{"formula": "anti-CdI2-type dititanium oxide", "case": "-3% uniaxial strain along [1-100], other dimensions held", "xc": "SCAN", "density of states within about 0.2 eV of the Fermi level [states/eV per atom]": 0.327, "mean Fermi velocity [10⁵ m/s]": 4.149}
{"formula": "MgZn2O3", "sg": "P-3m1, No. 164", "xc": "DFT-PBEsol", "energy of formation [eV per atom]": -1.9}
{"formula": "V3Zn2", "sg": "I4/mmm, No. 139", "case": "+1.5% uniaxial strain along [110], other dimensions held", "xc": "DFT-r2SCAN", "mean distance to the nearest neighbour [Å]": 2.550, "shortest distance from V to its first shell of neighbours [Å]": 2.550, "longest distance from V to its first shell of neighbours [Å]": 2.780}
{"formula": "Zr3Sc3Rh4In6", "sg": "Amm2, No. 38", "case": "at 8 GPa", "xc": "DFT-r2SCAN", "longest distance from Sc to its first shell of neighbours [Å]": 3.235, "change in volume [%]": -6.034}
{"formula": "Li3AuCl4", "sg": "R3m, No. 160", "xc": "DD-r2SCANH", "calculated band gap [eV]": 4.5}
{"formula": "Sr2ScNbO6", "sg": "Fm-3m, No. 225", "xc": "DFT (LDA)", "volume [Å³ per atom]": 13}
{"formula": "Mo2Cr2C3", "sg": "C2/m, No. 12", "xc": "DFT-r2SCAN", "volume [Å³ per atom]": 11}
{"formula": "VMnFeZn", "sg": "F-43m, No. 216", "xc": "DFT-PBEsol", "remark": "doubtful", "net moment [μB per atom]": 0.5}
{"formula": "Pb2SnSSe2", "sg": "P-3m1, No. 164", "xc": "PET-MAD-S 1.6 (machine-learned potential)", "elastic constant C44 [GPa]": 39.27, "Poisson's ratio (Hill average)": 0.289, "longitudinal speed of sound in a polycrystal [km/s]": 3.429, "transverse speed of sound in a polycrystal [km/s]": 1.867, "elastic Debye temperature [K]": 204.3}
{"formula": "MnGa2", "sg": "P4/mmm, No. 123", "xc": "optPBE-vdW", "elastic constant C12 [GPa]": -2.68, "elastic constant C13 [GPa]": 47.63, "elastic constant C33 [GPa]": 264.2, "elastic constant C44 [GPa]": 59.49, "largest spin moment on one atom [μB]": 1.627, "Poisson's ratio (Hill average)": 0.233}
{"formula": "Ti2SiMoC4", "sg": "P3m1", "xc": "DFT (LDA)", "density of states within about 0.4 eV of the Fermi level [states/eV per atom]": 0.404}
{"formula": "NaLiAuF6", "sg": "P-31c, No. 163", "xc": "PBEsol+U", "remark": "doubtful: the average over energy may be far from the value at the Fermi level itself, and can even change the other way", "density of states within about 0.4 eV of the Fermi level [states/eV per atom]": 0.611}
{"formula": "Ca2CeAgS4", "sg": "P2/m, No. 10", "xc": "DFT-HSE06", "remark": "doubtful", "calculated band gap [eV]": 1.5}
{"formula": "ZrV2C2", "sg": "Immm, No. 71", "xc": "DFT-HSE06", "energy of formation [eV per atom]": -0.8}
{"formula": "Hf3Sn2", "sg": "P4/mbm, No. 127", "xc": "SevenNet-l3i5 (machine-learned potential)", "remark": "without LO-TO splitting", "top optical phonon [cm⁻¹]": 212}
{"formula": "Mn5NiCu4", "sg": "P3m1, No. 156", "xc": "SevenNet-0 (machine-learned potential)", "remark": "not the ground state", "shear modulus (Hill average) [GPa]": 51.12, "Young's modulus (Hill average) [GPa]": 139.0, "elastic constant C11 [GPa]": 223.2, "elastic constant C12 [GPa]": 152.6, "elastic constant C13 [GPa]": 105.7, "elastic constant C33 [GPa]": 311.3}
{"formula": "Ti2Co4ZnAl", "sg": "P4/mmm", "xc": "SCAN", "remark": "doubtful: it includes the strain energy of another functional's geometry", "energy of formation [eV per atom]": -0.4}
{"formula": "CrNi2S4", "sg": "P-1, No. 2", "case": "on the lattice of CrV2S4", "xc": "DFT-PBEsol", "density of states within about 0.4 eV of the Fermi level [states/eV per atom]": 0.679, "largest spin moment on one atom [μB]": 1.857}
{"formula": "NbFeAs", "sg": "P-62m, No. 189", "xc": "DFT-PBEsol", "remark": "not the ground state", "volume [Å³ per atom]": 14}
{"formula": "FePt3Ni8", "sg": "P2/m", "xc": "r2SCAN-L", "net moment [μB per atom]": 0.8}
{"formula": "Zr3Co8In", "sg": "P3m1, No. 156", "case": "no spin", "xc": "DFT-r2SCAN", "lattice constant a [Å]": 4.824, "lattice constant c [Å]": 7.914, "density [g/cm³]": 8.952, "mean distance to the nearest neighbour [Å]": 2.529}
{"formula": "InBSb2", "sg": "P3m1", "xc": "SOGGA11", "volume [Å³ per atom]": 24}
{"formula": "C18H19Cl2FeN6O3S2", "sg": "Cc, No. 9", "xc": "rVV10", "lattice constant a [Å]": 8.783, "lattice constant b [Å]": 22.11, "lattice constant c [Å]": 11.44, "density [g/cm³]": 1.670, "mean distance to the nearest neighbour [Å]": 1.213, "β of the conventional cell [°]": 91.29, "lab value": "a = 8.924, b = 22.248, c = 11.251 Å (single crystal, 100 K, single-crystal synchrotron X-ray diffraction, on the paper's own axes)"}
{"formula": "CoNi3Al2", "sg": "P4mm, No. 99", "xc": "DFT (LDA)", "remark": "doubtful: it includes the strain energy of another functional's geometry", "energy of formation [eV per atom]": -0.4}